{"compound": "monoclinic CaO3Pd", "space_group": "C2/m, No. 12", "method": "DFT (r2SCAN)", "volume [Å³ per atom]": 12.6}
{"compound": "tetragonal Cs2GeHgSe4", "space_group": "I-42m, No. 121", "method": "hybrid DFT (HSE06)", "volume [Å³ per atom]": 33.8}
{"compound": "tetragonal Mg3O4Zn", "space_group": "I-42m, No. 121", "method": "PET-MAD-S 1.6 (machine-learned potential)", "volume [Å³ per atom]": 11.8}
{"compound": "ZrMo2C", "space_group": "P63/mmc", "method": "hybrid DFT (HSE06)", "volume [Å³ per atom]": 14.8}
{"compound": "orthorhombic FH3K2Mg", "space_group": "Immm, No. 71", "system": "under biaxial strain of -1% in the (001) plane", "method": "DFT (r2SCAN)", "volume [Å³ per atom]": 15.3}
{"compound": "orthorhombic AgCu2Hf3", "space_group": "Cmm2, No. 35", "method": "PET-MAD-S 1.6 (machine-learned potential)", "volume [Å³ per atom]": 17.6}
{"compound": "tetragonal Ag3BaPb", "space_group": "I4mm, No. 107", "method": "hybrid DFT (HSE06)", "volume [Å³ per atom]": 27.6}
{"compound": "orthorhombic HgTe (mercury telluride)", "space_group": "Pnma, No. 62", "method": "BEEF-vdW", "volume [Å³ per atom]": 38.1, "lab value": "HgTe (F-43m): volume 33.50 Å³/atom (diffraction)"}
{"compound": "post-perovskite MgGeO3", "space_group": "Cmcm", "method": "MS0", "volume [Å³ per atom]": 9.1, "lab value": "MgGeO3 (C2/c): volume 10.88 Å³/atom (293 K, diffraction)"}
{"compound": "Ru2PtNi", "space_group": "Cmmm", "system": "+2.4% biaxial strain in the (100) plane", "method": "hybrid DFT (HSE06)", "volume [Å³ per atom]": 13.5}
{"compound": "Fe2IrZn", "space_group": "P4/mmm", "method": "DFT (PBEsol)", "volume [Å³ per atom]": 12.6}
{"compound": "tetragonal AsB2N", "space_group": "P-4m2, No. 115", "system": "uniaxial strain ε = +0.8% along [001]", "method": "DFT (PBEsol)", "volume [Å³ per atom]": 9.5}
{"compound": "PtB", "space_group": "P63/mmc", "method": "SOGGA", "volume [Å³ per atom]": 10.7, "lab value": "volume 9.91 Å³/atom (diffraction)"}
{"compound": "Nb2CN", "space_group": "P3m1", "method": "DFT (r2SCAN)", "volume [Å³ per atom]": 13.6}
{"compound": "monoclinic Al2In2S3Te3", "space_group": "Cm, No. 8", "method": "r2SCAN+D3(BJ)", "volume [Å³ per atom]": 27.9}
{"compound": "monoclinic O2Ru2S4Sr", "space_group": "C2, No. 5", "system": "under biaxial strain of -2% in the (001) plane", "method": "DFT (r2SCAN)", "volume [Å³ per atom]": 18.6}
{"compound": "tetragonal BiKNb2O6", "space_group": "P4mm, No. 99", "method": "DFT (r2SCAN)", "volume [Å³ per atom]": 13.4}
{"compound": "B2 CoGa", "space_group": "Pm-3m, No. 221", "method": "AM05", "volume [Å³ per atom]": 11.4, "lab value": "volume 11.98 Å³/atom (diffraction)"}
{"compound": "tetragonal Co2Ge2Zr", "space_group": "I4/mmm, No. 139", "system": "under biaxial strain of -1.6% in the (110) plane", "method": "hybrid DFT (HSE06)", "volume [Å³ per atom]": 13.9}
{"compound": "chalcopyrite magnesium silicon phosphide", "space_group": "I-42d, No. 122", "system": "uniaxial strain ε = +1% along [110]", "method": "DFT (PBEsol)", "volume [Å³ per atom]": 20.7, "lab value": "unstrained MgSiP2 (I-42d): volume 20.65 Å³/atom (diffraction)"}
{"compound": "tetragonal MgO3Zn2", "space_group": "I4/mmm, No. 139", "system": "under biaxial strain of +0.8% in the (001) plane", "method": "rigid-ion Morse (force field)", "volume [Å³ per atom]": 9.3}
{"compound": "rhombohedral Cs3PS3", "space_group": "R3m, No. 160", "system": "uniaxial strain ε = +1.5% along [1-100]", "method": "hybrid DFT (HSE06)", "volume [Å³ per atom]": 35.7}
{"compound": "rhombohedral Ga5N2PSb2", "space_group": "R3m, No. 160", "method": "DFT (PBEsol)", "volume [Å³ per atom]": 19.3}
{"compound": "cubic Co2FeSi", "space_group": "Fm-3m, No. 225", "system": "uniaxial strain ε = -1.2% along [001]", "method": "MACE-MPA-0 (machine-learned potential)", "volume [Å³ per atom]": 11.0}
{"compound": "orthorhombic CaSn2Y", "space_group": "Amm2, No. 38", "method": "DFT (r2SCAN)", "volume [Å³ per atom]": 28.6}
{"compound": "TaIr5", "space_group": "Cmmm", "system": "-0.75% biaxial strain in the (001) plane", "method": "hybrid DFT (HSE06)", "volume [Å³ per atom]": 14.4}
{"compound": "cubic Ca6Mg2O", "space_group": "Fm-3m, No. 225", "method": "DFT (PBEsol)", "volume [Å³ per atom]": 28.9}
{"compound": "L12 NbRu3", "system": "uniaxial strain ε = -1% along [001]", "method": "hybrid DFT (HSE06)", "volume [Å³ per atom]": 14.2}
{"compound": "orthorhombic N2RuTiV2", "space_group": "Imm2, No. 44", "method": "HISS", "volume [Å³ per atom]": 10.5}
{"compound": "rhombohedral LaLiS2", "space_group": "R3m, No. 160", "method": "vdW-DF-C09", "volume [Å³ per atom]": 24.0}
{"compound": "cubic Cu3Si (tricopper silicide)", "space_group": "Pm-3m, No. 221", "method": "DFT (PBEsol)", "volume [Å³ per atom]": 11.5}
{"compound": "Mg4ClF7", "space_group": "Pm", "method": "DFT (r2SCAN)", "remark": "doubtful: two programs disagree under PBEsol", "volume [Å³ per atom]": 13.7}